First-principles data

MgZnO2 in R-3m by GW (G0W0@PBE) -> calculated smallest valence-to-conduction band gap at the same k-point 4.582 eV [measured: MgZnO2 (alloy, P63mc): band gap 4.5 eV (film)]
O$_4$SnZr in C2 by PBEsol -> average volume per atom 25.4 A^3/atom
C$_3$HfNb$_2$Ta in R3m by MACE-MPA-0 (machine-learned potential) (remark: without LO-TO splitting) -> highest optical phonon frequency at Γ 627 1/cm
La$_4$O$_{12}$Si$_2$Zr in R$\bar{3}$, -0.8% biaxial strain in the (0001) plane by r2SCAN -> lattice constant a 5.376 Å, c lattice constant 26.66 Å, calculated density 6.681 g/cm³, average nearest-neighbor distance 1.955 Å, shortest Si–neighbor distance in the first coordination shell 1.750 Å, longest center-to-vertex distance in the Si coordination polyhedron 1.860 Å
Nb5P6 in P63/mcm, -0.75% biaxial strain in the (0001) plane by PBEsol -> lattice constant a 5.963 Å, c lattice constant 11.61 Å, calculated density 6.042 g/cm³, average nearest-neighbor distance 2.479 Å, shortest Nb–neighbor distance in the first coordination shell 2.478 Å, longest center-to-vertex distance in the Nb coordination polyhedron 2.576 Å
BaBr$_5$ClCs$_2$Sn in Amm2 by MACE-MPA-0 (machine-learned potential) -> average volume per atom 45.5 A^3/atom
Pb2SSe in P4/nmm, -1.5% biaxial strain in the (001) plane by GLLB-SC -> electron effective mass 0.17 mₑ
Sn$_2$Te$_5$V$_2$ in P$\bar{3}$m1, on the lattice of Ge2V2Te5 by rVV10 -> average nearest-neighbor distance 2.880 Å, mean bond length between the Sn site and its 6 nearest neighbours 3.106 Å